Calculated properties

Task: estimate the the study of adsorption in HSE06+D4 (starting from r2SCAN's structures) result for a (010)-oriented surface of ThSr2O4 (space group Pbam, orthorhombic).
Answer: adsorption energy of chlorine from HSE06 with the D4 dispersion correction 0.14 eV

Task: estimate the DFT (r2SCAN) result for Ni2Ge3O8 (space group C2/m, monoclinic).
Answer: formation energy per atom -1.56 eV atom⁻¹

Q: What does r2SCAN+U give for Zr15VO32 (space group P1)?
A: The shear modulus is 87 GPa and the Young's modulus of elasticity is 228 GPa.

Task: estimate the r2SCAN+rVV10 result for the (011) surface of Rb2SrBr4 (space group Pbam).
Answer: surface energy σ 0.32 J m⁻²

Task: estimate the RPBE result for a (001)-oriented surface of Rh4CaP3 (space group P4/mmm, tetragonal).
Answer: ΔE_O (RPBE) -1.18 eV

Q: What does r2SCAN+U give for Cr2BaO4 (space group Pmmn, orthorhombic)?
A: The formation energy per atom is -2.61 eV atom⁻¹.

Task: estimate the r2SCAN+rVV10 result for Ag2KAsSe4 (space group I-42m, tetragonal).
Answer: net magnetic moment μ 0.00 μB/atom

Q: What does DFT (r2SCAN) give for the point defect P(i) in Pt6Fe7 (space group R-3m, rhombohedral)?
A: The binding energy for single-P insertion is -0.75 eV, the relaxation volume of one P interstitial is 20.6 Å^3 and the difference in total cell magnetic moment (with minus without one interstitial P atom) is -0.92 μB.

Q: What does DFT (r2SCAN) give for Cr5V4 (space group I4/mmm, tetragonal)?
A: The compression modulus is 125 GPa.

Task: estimate the DFT (r2SCAN) result for ZnCe2 (space group C2/c, monoclinic).
Answer: compression modulus 50 GPa

Task: estimate the DFT (r2SCAN) result for a (010)-oriented surface of GaAg (space group Pmmn, orthorhombic) (remark: on (010), O next to Ga, H to Ag and Ga).
Answer: H2O dissociated-state energy with the fragments next to each other (r2SCAN meta-GGA) 0.24 eV

Q: What does DFT (r2SCAN) give for Pd2Gd5Sb (space group I4/mcm, tetragonal)?
A: The largest site-resolved magnetic moment is 7.37 μB, the μ0M is 2.17 T, the modulus of the electron spin polarization P(EF) is 43 % and the ferromagnetic stabilization energy relative to the lowest competing magnetic order is 14 meV per magnetic atom.

Q: What does QSGW give for chalcopyrite MgSiP2 (space group I-42d, tetragonal)?
A: The calculated band gap is 2.61 eV.
In experiments on MgSiP2 (I-42d), the band gap is 2.34 eV (chalcopyrite, UV-vis-NIR transmittance).

Task: estimate the optB86b-vdW result for NiAs-type VP (space group P63/mmc).
Answer: net magnetic moment μ 0.00 μB/atom

Task: estimate the r2SCAN+rVV10 result for AlCdAgTe3 (space group C222_1, orthorhombic).
Answer: cell volume per atom 31.6 A^3/atom

Task: estimate the DFT (r2SCAN) result for Sc3MgCo2 (space group P4/mmm).
Answer: compression modulus 72 GPa

Task: estimate the DFT (r2SCAN) result for interstitial Co in ScNiP (space group Pnma) (remark: with one Ni atom pushed out of its site, with the framework broken).
Answer: binding energy for single-Co insertion -3.10 eV

Task: estimate the DFT (r2SCAN) result for Ga4Ba3O9 (space group P-1, triclinic).
Answer: compression modulus 77 GPa

Task: estimate the r2SCAN+U result for Mo15VY16O48 (space group P-1, triclinic).
Answer: compression modulus 185 GPa

Q: What does hybrid DFT (HSE06) give for LiYI4 (space group P2/m)?
A: The calculated band gap is 3.10 eV.

Task: estimate the DFT (r2SCAN) result for a (011)-oriented surface of CoZr2Sc (space group Pnma, orthorhombic) (non-spin-polarized).
Answer: surface energy σ 1.58 J m⁻²

Task: estimate the DFT (r2SCAN) result for cubic Sn2K2O3.
Answer: shear modulus 19 GPa and Young's modulus of elasticity 46 GPa

Q: What does r2SCAN+rVV10 give for Zr3Sc4O12 (space group P-1, triclinic)?
A: The shear modulus is 81 GPa and the Young's modulus of elasticity is 213 GPa.

Task: estimate the DD-r2SCANH with spin-orbit coupling result for BaMg2P2O8 (space group P-3, trigonal).
Answer: difference between the lowest direct and fundamental band gaps (E_dir − Eg) in DD-r2SCANH 0.00 eV